compound & space group & system & method & remark & result & measured \\
\hline
B32 lithium aluminide & - & ε_[111] = -1.5%, uniaxial & DFT (PBEsol) & - & electron-phonon resistivity at 300 K 32.7 μΩ cm & unstrained LiAl (NaTl type, Fd-3m): resistivity 10 μΩ cm (approximate value) \\
cubic LiIrIn2 & Fm-3m, no. 225 & - & DFT-LDA & - & E_form -0.36 eV atom⁻¹ & - \\
W4Mo & R-3m & - & EAM (force field) & - & mean atomic volume 15.9 Å^3/atom & - \\
rock-salt CaSe & Fm-3m & +2.4% biaxial strain in the (001) plane & PBE+D3 & - & strain energy Es 10.50 meV per atom; average of the two in-plane principal stresses (tension taken as positive) 2.589 GPa & - \\
cubic NbV3 & Fm-3m, no. 225 & - & DFT (PBEsol) & - & ρ 7.221 g cm⁻³; nearest-neighbor distance averaged over all atoms 2.638 Å; a 6.092 Å; average distance between V and its 8 nearest neighbours 2.638 Å; average distance between Nb and its 8 nearest neighbours 2.638 Å & - \\
ilmenite cadmium metatitanate & - & - & DFT (PBEsol) & - & mean atomic volume 11.8 Å^3/atom & volume 11.85 Å³/atom (diffraction) \\
alpha-zirconium & - & external pressure of 4 GPa & DFT (PBEsol) & - & N(E) within ~0.2 eV of EF 1.011 states/eV per atom; average Fermi velocity 3.485 10⁵ m/s; unscreened plasma energy averaged over polarisation directions 4.366 eV; bare in-plane plasma frequency ωp,ab 4.168 eV; Drude plasma energy ħω_p along the c axis 4.738 eV; (ρλ)_avg over directions 11.56 10⁻¹⁶ Ω m² & - \\
zinc-blende aluminum monophosphide & - & - & DFT (PBEsol) & - & a 5.469 Å; ρ 2.353 g cm⁻³; nearest-neighbor distance averaged over all atoms 2.368 Å; shortest bond length from P to its first coordination sphere 2.368 Å; longest P bond length in the first coordination shell 2.368 Å & a = 5.451 Å (sphalerite, 298 K), density 2.42 g/cm³ \\
BeTe & F-43m & +3.6% biaxial strain in the (110) plane & PET-MAD-S 1.6 (machine-learned potential) & - & strain energy Es 22.09 meV per atom; average of the two in-plane principal stresses (tension taken as positive) 4.123 GPa & - \\
L12 TaCo3 & - & - & optB86b-vdW & - & mean atomic volume 11.7 Å^3/atom & volume 12.36 Å³/atom (diffraction) \\
cubic Ba (elemental barium) & Im-3m, no. 229 & external pressure of 3 GPa & PET-OMat-S (machine-learned potential) & - & mean atomic volume 50.0 Å^3/atom & Ba (Im-3m) at ambient pressure: volume 63.44 Å³/atom (300 K, diffraction) \\
trigonal SrSn2Si2 & P-3m1, no. 164 & - & DFT (PBE) & - & E_form -0.11 eV atom⁻¹ & - \\
tetragonal CoNiAl2 & P4/mmm, no. 123 & - & DFT (PBEsol) & - & N(E) within ~0.4 eV of EF 0.555 states/eV per atom; spin polarization P close to the Fermi level 0.15 %; largest atomic spin magnetic moment 0.395 μB; mixing energy relative to NiAl and CoAl in the Pm-3m structure 18.85 meV per atom & - \\
fcc aluminium & - & - & PBE+D3(BJ) & - & mean atomic volume 15.8 Å^3/atom & volume 16.60 Å³/atom (diffraction) \\
trigonal YScInN3 & P3m1, no. 156 & - & DFT-LDA & - & mean atomic volume 12.3 Å^3/atom & - \\
trigonal ScInAlN3 & P3m1, no. 156 & ε = +3% along [0001], all other strain components zero & r2SCAN meta-GGA & - & theoretical band gap Eg 1.96 eV & - \\
tetragonal NbRhCo2 & P4/mmm, no. 123 & - & DFT (PBEsol) & - & mean atomic volume 12.5 Å^3/atom & - \\
tetragonal NiCu2Hg & P4/mmm, no. 123 & - & PET-OMAD-S (machine-learned potential) & - & mean atomic volume 13.1 Å^3/atom & - \\
B1 lanthanum monotelluride & - & - & DFT (PBEsol) & without LO-TO splitting & maximum zone-center phonon frequency (no LO-TO splitting) 156 1/cm & - \\
MgSnN2 & R-3m & - & DFT (PBEsol) & - & directionally averaged hole effective mass (harmonic mean) 0.965 mₑ; Hill-averaged shear modulus GH 124.0 GPa; VRH Young's modulus 299.1 GPa; C11 387.9 GPa; C12 93.42 GPa & - \\
hexagonal niobium diboride & - & external pressure of 6 GPa & DFT (PBE) & - & N(E) within ~0.2 eV of EF 0.342 states/eV per atom; average Fermi velocity 8.219 10⁵ m/s & - \\
tetragonal ZrTiNi2Sn2 & P-4m2, no. 115 & - & DFT (PBEsol) & - & directionally averaged hole effective mass (harmonic mean) 0.769 mₑ; Hill-averaged shear modulus GH 75.76 GPa; VRH Young's modulus 191.5 GPa; highest phonon frequency at q = 0 for the cell used in the calculation 258.2 1/cm; mixing energy relative to TiNiSn and ZrNiSn in the F-43m structure 17.67 meV per atom; ν_VRH 0.264 & - \\
tetragonal PdPtGe & I-4m2, no. 119 & - & r2SCAN meta-GGA & - & compression modulus 175 GPa & - \\
rhombohedral ZrSc2B6 & R-3m, no. 166 & - & DFT-LDA & - & mean atomic volume 9.7 Å^3/atom & - \\